We ran r2SCANh on LiFeTiO<sub>4</sub> [Imma] and found that its enthalpy of formation is -2.58 eV/atom. We ran HSE06 on stranskiite (CuZn<sub>2</sub>(AsO<sub>4</sub>)<sub>2</sub>) and found that its enthalpy of formation is -1.33 eV/atom. We ran r2SCAN on Er2RhAl4Ge2 [I4/mmm] and found that its crystallographic density D<sub>x</sub> is 6.81 g/cm³, its energy above the convex hull of competing phases is -40 meV atom⁻¹ and its D(E<sub>F</sub>) is 0.22 per eV per atom. When AgHg<sub>2</sub>GaS<sub>4</sub> [I-42m] is calculated with r2SCAN+rVV10, the calculated band gap is 0.53 eV. When Ga<sub>2</sub>SiTe [I-42d] is calculated with r2SCAN, the crystallographic density D<sub>x</sub> is 4.75 g/cm³, the energy above the convex hull of competing phases is 25 meV atom⁻¹ and the E<sub>coh</sub> is 3.35 eV/atom. We ran r2SCAN on the (001) facet of LaCoNi<sub>4</sub> [Cmmm] (slab: large) and found that its r²SCAN adsorption energy of H is -1.022 eV. We ran r2SCAN+rVV10 on Zr<sub>3</sub>AsTe<sub>3</sub> [P2<sub>1</sub>/m] and found that its average volume per atom is 25.9 Å³/atom. We ran r2SCAN+rVV10 on Sc<sub>2</sub>Ti<sub>3</sub>O<sub>9</sub> [C2/m] (gap: HSE06, wavelength: 589, thickness: 500) and found that its calculated Kane energy E<sub>P</sub> of the lowest direct interband transition is 0.00 eV. When HfGeTe<sub>4</sub> [Cmc2<sub>1</sub>] is calculated with r2SCAN+rVV10, the magnetic moment per atom is 0.00 μ_B/atom. When Mg<sub>2</sub>CdTeSe<sub>2</sub> [Cmc2<sub>1</sub>] is calculated with DD-r2SCANH with spin-orbit coupling, the calculated band gap is 3.33 eV. We ran r2SCAN on Ca<sub>3</sub>Sn<sub>2</sub>O<sub>7</sub> [Cmc2<sub>1</sub>] and found that its calculated direct band gap is 3.52 eV. When Mg<sub>8</sub>Cd<sub>16</sub>Zn<sub>7</sub>CrSe<sub>32</sub> [C2] is calculated with r2SCAN+rVV10 (remark: the magnetic order is undecided), the maximum magnetic moment on an individual atom is 3.42 μB, the magnetization is 0.03 T and the energy by which FM order is favored over the best competing order is 0.0 meV per magnetic atom. When Ta<sub>2</sub>Al<sub>3</sub>C<sub>4</sub> [P6<sub>3</sub>/mmc] is calculated with r2SCAN, the enthalpy of formation is -0.35 eV/atom. We ran r2SCAN, against HSE06's band edges on interstitial Cl in Cu2Nb8O21 [C2/m] and found that its acceptor transition level relative to the valence band maximum is 0.45 eV and its depth ΔE of the deepest defect level from the closer of E<sub>c</sub> and E<sub>v</sub> is 0.45 eV. We ran HSE06 on triclinic BiNbO<sub>4</sub> and found that its calculated band gap is 3.97 eV. Experiment gives it an optical gap of 3.36 eV (at an unstated temperature, by diffuse reflectance, on a polycrystal). When Ti<sub>4</sub>V<sub>3</sub>Mn<sub>5</sub> [Amm2] is calculated with r2SCAN, the G is 73 GPa and the E-modulus is 179 GPa.